1. Ti2CoPd2Si4 [P-3m1], +0.8% uniaxial strain along [11-20]: HSE06 calculated E$_{gap}$ 0.0 eV
2. SnSSe [P63mc], +2% biaxial strain in the (0001) plane: HSE06 calculated E$_{gap}$ 1.3 eV [lab value: SnSSe (alloy, P-3m1): band gap = 1.59 eV (nanostructure, diffuse reflectance)]
3. ordered In$_{0.875}$Al$_{0.125}$As$_{0.25}$Sb$_{0.75}$ [#6], constrained to the Ga$_{7}$AlAs$_{2}$Sb$_{6}$ lattice: HSE06 (remark: doubtful: the cells may differ in a second way, such as a distortion that only some of them made, so their differences needn't come from the stated change) calculated E$_{gap}$ 0.8 eV
4. zirconium tantalum chromium carbide (ZrTaCr$_{2}$C$_{4}$) [#166]: PBEsol calculated E$_{gap}$ 0.0 eV
5. titanium gallium nitride (Ti$_{3}$GaN$_{2}$) [#194]: r²SCAN+SOC calculated E$_{gap}$ 0.0 eV
6. Al$_{2}$SiO$_{5}$ [#63], constrained to the Al$_{2}$TiO$_{5}$ lattice: r2SCAN calculated E$_{gap}$ 5.4 eV [lab value: unstrained Al2SiO5 (Pnma): band gap = 9.1 eV (single crystal, XPS valence edge plus core-level electron energy loss onset)]
7. zirconium nickel silicide (ZrNiSi$_{3}$) [#65], pressurized to 6 GPa: HSE06 calculated E$_{gap}$ 0.0 eV
8. hafnium osmium palladium phosphide (Hf$_{2}$OsPdP$_{2}$) [#115]: HSE06 calculated E$_{gap}$ 0.7 eV
9. chromium disulfide [#160]: LDA calculated E$_{gap}$ 0.6 eV
10. Pb3Be2S5 [R3m]: r²SCAN+rVV10 calculated E$_{gap}$ 0.4 eV
11. W$_{3}$VS$_{2}$Se$_{4}$Te$_{2}$ [#156]: rev-vdW-DF2 calculated E$_{gap}$ 0.0 eV
12. B4NP2Sb [P3m1]: HSE06 calculated E$_{gap}$ 0.0 eV
13. Gd$_{2}$SbO$_{2}$ [#139], constrained to the Sc$_{2}$SbO$_{2}$ lattice: PBEsol calculated E$_{gap}$ 0.0 eV
14. ditantalum pentoxide [#12]: LDA calculated E$_{gap}$ 3.2 eV [lab value: Ta2O5 (phase not stated): band gap = 4.0 eV]
15. NpCuS2 [P21/c]: PBE0-1/3 calculated E$_{gap}$ 2.3 eV
16. C$_{2}$H$_{10}$N$_{2}$Te$_{5}$ [#18]: LDA calculated E$_{gap}$ 0.0 eV
17. N-diniobium pentoxide, (001)-plane biaxial strain: -1.2%: r2SCAN calculated E$_{gap}$ 2.2 eV [lab value: unstrained Nb2O5 (U3O8 type): band gap = 3.3 eV]
18. C4H6S [C2/c]: SCC-DFTB+LJ (tight binding) calculated E$_{gap}$ 1.8 eV
19. niobium germanide (NbGe) [#71], uniaxially strained by -0.75% along [100]: BEEF-vdW calculated E$_{gap}$ 0.0 eV
20. magnesium mercury beryllium sulfide (MgHg$_{2}$Be$_{2}$S$_{5}$) [#119]: HSE06 calculated E$_{gap}$ 2.3 eV
21. Hg$_{5}$ZnS$_{2}$Te$_{4}$ [#156], constrained to the Cd$_{5}$ZnS$_{2}$Te$_{4}$ lattice: LDA calculated E$_{gap}$ 0.0 eV
22. KNCO [#160]: HSE06 calculated E$_{gap}$ 5.8 eV
23. coesite (silicon(IV) oxide), (100)-plane biaxial strain: +2%: DD-RSH-CAM calculated E$_{gap}$ 10.3 eV [lab value: unstrained SiO2 (amorphous): band gap = 8.9 eV (approximate)]
24. potassium lithium manganese oxide (KLiMnO$_{2}$) [#12], ferromagnetic order: r2SCAN calculated E$_{gap}$ 1.0 eV